Computed values

* CuPt-ordered GaP0.5As0.5 (space group No. 160), lattice parameters set to Al2PAs values: PBE+SOC computed band gap E_g 0.87 eV [expt.: unstrained GaP0.5As0.5 (alloy, F-43m): band gap = 2.0 eV (300 K)]
* Sn2PtS5Se (space group Cm), +3% biaxial strain in the (100) plane: PBE+D3(BJ) computed band gap E_g 0.94 eV
* Cd4SSe3 (space group Pmmm): r²SCAN (remark: doubtful: the gap is so narrow that the bands may be crossed or inverted) computed band gap E_g 0.06 eV
* NbVMoO8 (space group No. 8), uniaxially strained by +2% along [001]: rev-vdW-DF2 computed band gap E_g 1.00 eV
* CdZnTe2 (space group P-4m2): optB88-vdW computed band gap E_g 0.59 eV
* fluorite CdF2 (space group Fm-3m): HSE06@PBE computed band gap E_g 4.92 eV [expt.: band gap = 8.0 eV (approximate)]
* Ba2ZrTiO6 (space group P4/mmm), -1.5% uniaxial strain along [110]: optB88-vdW computed band gap E_g 1.83 eV [expt.: unstrained Ba2ZrTiO6 (alloy, Pm-3m): band gap = 3.3 eV (diffuse reflectance)]
* ordered MgSn0.5Si0.5O3 (space group No. 146), +3% [0001] uniaxial strain, lateral dimensions fixed: HSE06@PBE computed band gap E_g 5.24 eV
* Ta3Si3C4Ge2 (space group P3m1), at 20 GPa: LAK computed band gap E_g 0.00 eV
* AsTaF8 (space group Cmmm), at 2 GPa: HSE06@PBE computed band gap E_g 4.22 eV
* SnSSe (space group No. 8), uniaxially strained by +2% along [010]: HSE06@PBE computed band gap E_g 1.26 eV [expt.: SnSSe (alloy, P-3m1): band gap = 1.59 eV (nanostructure, diffuse reflectance)]
* ordered Sn0.25Ge0.25Si0.5O2 (space group No. 5): r2SCAN+rVV10 computed band gap E_g 4.00 eV
* HgPtAs (space group No. 129), at 1.5 gigapascals: r²SCAN computed band gap E_g 0.00 eV
* Sb2AlNP2 (space group No. 156): GGA-PBE computed band gap E_g 0.00 eV
* ordered Hf0.25Zr0.75S2 (space group No. 121): HSEsol computed band gap E_g 1.69 eV
* HfGeO4 (space group No. 88): RPBE (remark: doubtful: the k-points may have missed a band edge, or a crossing of bands) computed band gap E_g 4.15 eV
* ordered Sn0.25Ge0.75 (space group No. 156), uniaxially strained by -2.4% along [0001]: LDA computed band gap E_g 0.00 eV
* Ga6P2As3Sb (space group No. 8): HSE06 computed band gap E_g 1.16 eV
* Li7TaSe6 (space group No. 146): HSE06@PBE computed band gap E_g 1.68 eV
* ZnSe: GGA-PBE computed band gap E_g 1.10 eV [expt.: band gap = 2.82 eV (zincblende, 0 K)]
* TlBr (space group No. 225), lattice parameters set to TlI values: GW (G0W0@PBE) computed band gap E_g 4.17 eV [expt.: unstrained TlBr (CsCl type, Pm-3m): band gap = 2.7 eV (approximate)]
* MgZn5O6 (space group No. 115), uniaxially strained by +0.75% along [100]: GGA-PBE computed band gap E_g 1.02 eV
* LiNbS3 (space group No. 161): HSE06@PBE computed band gap E_g 1.76 eV
* GaBAs2 (space group No. 160): HSE06@PBE computed band gap E_g 0.90 eV
* HfZr2GeSe8 (space group No. 160), at 4 gigapascals: GGA-PBEsol computed band gap E_g 0.00 eV
* tetragonal KNbO3, -2.25% [110] uniaxial strain, lateral dimensions fixed: GW (G0W0@PBE) computed band gap E_g 2.89 eV
* CuPt-ordered Ga0.5Al0.5As: PBE0@PBE computed band gap E_g 2.22 eV
* MgGePBi (space group No. 160), uniaxially strained by +1.6% along [1-100]: PBE+SOC computed band gap E_g 0.00 eV
* NbTeF2 (space group No. 123): GGA-PBE computed band gap E_g 0.00 eV
* Ga3PAs2 (space group No. 44): HSEsol computed band gap E_g 1.72 eV
* Ca2ZrSnO6 (space group P4/mmm), at 10 GPa: HSEsol computed band gap E_g 4.80 eV
* ordered Si0.5Ge0.5 (space group No. 166): GGA-PBE computed band gap E_g 0.42 eV [expt.: Si0.5Ge0.5 (alloy, amorphous): optical gap = 1.43 eV (film, hydrogenated a-Si,Ge:H, about 50 at.% Ge, magnetron sputtered, Tauc plot)]